Computed values

CaZr(SO₄)₃ (R3c) / DFT-r2SCAN / energy separation ΔE to the next valence band 0.00 eV
PbCuF₆ (P1̄) / DFT-r2SCAN / formation energy -2.0 eV/atom
Cd₂SnSiP₄ (I4̄) / GW (G0W0@r2SCAN) / calculated Eg^dir 1.96 eV / quasiparticle weight at the valence band maximum 0.76 / CBM quasiparticle weight Z 0.78 / calculated band gap in the presence of spin-orbit coupling 1.95 eV / calculated minimum direct band gap with spin-orbit coupling 1.95 eV
ThMgSn (I4/mmm) / DFT-r2SCAN / average Bader volume of Th 28.9 Å3 / average Bader volume of Mg 10.4 Å3 / average Bader volume of Sn 42.3 Å3
Rb₆CaBr₈ (R3̄) / r2SCAN+rVV10 shifted to the HSE06 gap / absorption threshold for vertical transitions at α = 1 μm⁻¹ 5.42 eV / calculated E_onset − Eg 0.03 eV / absorption threshold for vertical transitions at α = 10 μm⁻¹ 6.21 eV / α_dir(589 nm) 0.00 per μm / ideal solar cell efficiency η (thickness L = 0.5 μm, direct absorption) 0.0 %
Ba₂RhPdBi₄ (Amm2) / r2SCAN+rVV10 / volume 30 Å3/atom
K₃Ag₂CrF₉ (P3̄m1) / r2SCAN+U / Ag-site Vzz 0.00 ×10²¹ V/m² / Cr-site Vzz -0.03 ×10²¹ V/m²
FeNi₉In₂ (P4/mmm) / DFT-r2SCAN / ħω_p 4.25 eV / RMS Fermi velocity 4.05 ×10⁵ m/s / ρ0 × λ 14.2 ×10⁻¹⁶ Ω m² / ħω_p,min 3.87 eV / ωp,max 4.43 eV / ρλ along the most favorable axis 13.1 ×10⁻¹⁶ Ω m²
Ca3Pd2Ag (P4/mmm) / DFT-r2SCAN / average Bader volume of Ca 14.0 Å3 / average Bader volume of Pd 30.7 Å3 / average Bader volume of Ag 32.5 Å3
La₂NiPt (Amm2) / DFT-r2SCAN / ρλ along the worst axis 16.9 ×10⁻¹⁶ Ω m²
Rb₂NbCl₄F₂ (C2/m) / r2SCAN+rVV10 / highest spin moment in any atom-centred sphere 0.41 μB
ZrGeSi (Cmcm) / DFT-r2SCAN / K0 124 GPa
Ni₄CoFeS₈ (F4̄3m) / DFT-r2SCAN / modulus of rigidity (G) 36.0 GPa / modulus of elasticity 94.8 GPa / Poisson coefficient 0.32 / mass per unit volume 4.59 g/cm3 / bulk modulus (K) 86.7 GPa / universal anisotropic index 0.37
BaMg₂NiIn (P4/mmm) / DFT-r2SCAN / L* 78 / a* (CIELAB colour) -2 / CIE 1976 b* coordinate -1 / chroma (C*ab) 3
K₂CeSnTe₄ (P2/m) / DFT-HSE06 / calculated VBM–CBM gap 0.0 eV
YVMnGe₂ (I4̄m2) / DFT-r2SCAN / yttrium 4d density of states at the Fermi energy per eV per yttrium atom 0.57 / vanadium 3d density of states at the Fermi energy per eV per vanadium atom 1.70 / manganese 3d density of states at the Fermi energy per eV per manganese atom 0.56 / germanium 4s density of states at the Fermi energy per eV per germanium atom 0.026 / germanium 4p density of states at the Fermi energy per eV per germanium atom 0.18
RhPd2Cu9 (P4/mmm) / DFT-r2SCAN / reflectance (λ = 450 nm) 56 % / reflectance (λ = 550 nm) 60 % / reflectance (λ = 633 nm) 64 % / reflectance (λ = 650 nm) 64 %
black ZnP₂ / r2SCAN + spin-orbit coupling / r²SCAN energy gap with spin-orbit interaction 0.97 eV; vs measured: band gap = 1.6 eV (beta, monoclinic, exciton optical spectroscopy)
K₂Fe₂O(C₂O₄)₂Cl₂·4H₂O (Fdd2) / r2SCAN+U+rVV10 / dNN(H–O) 0.97 Å / dNN(C–O) 1.25 Å / dNN(Fe–O) 1.81 Å / dNN(H–Cl) 2.22 Å / dNN(K–O) 2.72 Å
LaNiAu (P21/c) / DFT-r2SCAN / ρλ along the worst axis 27.2 ×10⁻¹⁶ Ω m²
Ir₂B (P6₃/mmc) / DFT-r2SCAN / ħω_p 7.59 eV / RMS Fermi velocity 6.66 ×10⁵ m/s / ρ0 × λ 6.07 ×10⁻¹⁶ Ω m² / ħω_p,min 6.11 eV / ωp,max 8.24 eV / ρλ along the most favorable axis 5.26 ×10⁻¹⁶ Ω m²
Rb₂La₂CeO₆ (C2/m) / r2SCAN + spin-orbit coupling / valence-band spin splitting Δv 0.00 meV / valence-band spin-splitting constant 0.00 eV Å / spin splitting ΔCB 0.00 meV / conduction band spin splitting parameter αc 0.00 eV Å
CsKTlCl₃ (P2₁/m) / r2SCAN+rVV10 shifted to the HSE06 gap / refractive index n along [010] at λ = 589 nm 1.76 / principal refractive index at 589 nm (axis close to the bc-plane normal) 1.77 / n(589 nm) at 4° from c 1.80
Ca₂PdAu₆ (P3̄m1) / DFT-r2SCAN (remark: metallic, and in good metals electrons carry most of the heat) / B/G 5.72 / longitudinal speed of sound 3.19 km s⁻¹ / transverse elastic wave velocity vt 1.20 km s⁻¹ / average sound velocity 1.36 km s⁻¹ / T_Debye 149 K / minimal lattice thermal conductivity (k_min) 0.42 W m-1 K-1